First-principles data

According to r²SCAN+rVV10, SrLuO(PO₄) [C2/c] has a volume of 14 Å^3/atom.
According to r²SCAN, LaWC₂ [Cmcm] has a volume of 16 Å^3/atom.
At the r²SCAN level, Ba₂AgSb [Fm-3m] shows a volume of 36 Å^3/atom.
At the r²SCAN level, Y2Co7B3 [P6/mmm] shows a volume of 12 Å^3/atom.
According to r²SCAN, VW2MoB6 [Amm2] has a volume of 9 Å^3/atom.
At the r²SCAN level, LiPdAs [P6₃/mmc] shows a volume of 15 Å^3/atom.
At the r²SCAN level, LiCuGe [Pnma] shows a volume of 15 Å^3/atom.
According to r²SCAN+rVV10, ZrBr₂ [R3m] has a volume of 25 Å^3/atom.
At the r²SCAN+U level, FeB2O4 [I-4] shows a volume of 9 Å^3/atom.
At the r²SCAN level, ordered ScGa₀.₅Al₀.₅ [Amm2] shows a volume of 20 Å^3/atom.
At the r²SCAN level, perovskite-type LaRh₃B shows a volume of 15 Å^3/atom. In the lab, it shows a volume of 15.42 Å³/atom (diffraction).
At the r²SCAN+rVV10 level, ScCCl [C2/m] shows a volume of 17 Å^3/atom.
According to r²SCAN, Ni4B3N3 [P3m1] has a volume of 8 Å^3/atom.
At the r²SCAN+rVV10 level, rutile-type RuO₂ shows a volume of 10 Å^3/atom. When it is measured, the volume is 10.46 Å³/atom (diffraction).
According to GGA-PBEsol, K₂PH₂ [Imm2] has a volume of 23 Å^3/atom.
At the r²SCAN+U level, CrAsO₃ [P6₃mc] shows a volume of 13 Å^3/atom.
At the r²SCAN level, Na2ZnSi [Cmcm] shows a volume of 23 Å^3/atom.
At the r²SCAN+rVV10 level, PrMgIn6 [Fm-3m] shows a volume of 25 Å^3/atom.
At the r²SCAN level, FeNiB [Fmmm] shows a volume of 9 Å^3/atom.
At the r²SCAN level, IrSiAs [Pmn2₁] shows a volume of 16 Å^3/atom.
According to r²SCAN, ordered Rb₀.₅Na₀.₅NO₃ [Cm] has a volume of 14 Å^3/atom.
At the r²SCAN level, NaWF4 [C2/c] shows a volume of 13 Å^3/atom.
According to r²SCAN, ThCoGa4 [Cmcm] has a volume of 18 Å^3/atom.
According to r²SCAN, Li3Ru4Rh2Si3 [I4/mmm] has a volume of 12 Å^3/atom.
According to r²SCAN0, CsPF₆ [R-3m] has a volume of 17 Å^3/atom.
According to GGA-PBE, LiAu [Fd-3m] has a volume of 17 Å^3/atom.
At the r²SCAN level, Ti2WO6 [P42/mnm] shows a volume of 11 Å^3/atom.
According to r²SCAN, V₂Mn₃Fe₄Al₃ [P-3m1] has a volume of 12 Å^3/atom.
At the r²SCAN level, Cr₂V₃Se₆ [C2/m] shows a volume of 19 Å^3/atom.
According to r²SCAN, BaIr₂As₂ [I4/mmm] has a volume of 22 Å^3/atom.
At the r²SCAN+U level, La2MnMoO6 [P21/c] shows a volume of 13 Å^3/atom.
At the r²SCAN level, Pa2NiSbP [P63/mmc] shows a volume of 21 Å^3/atom.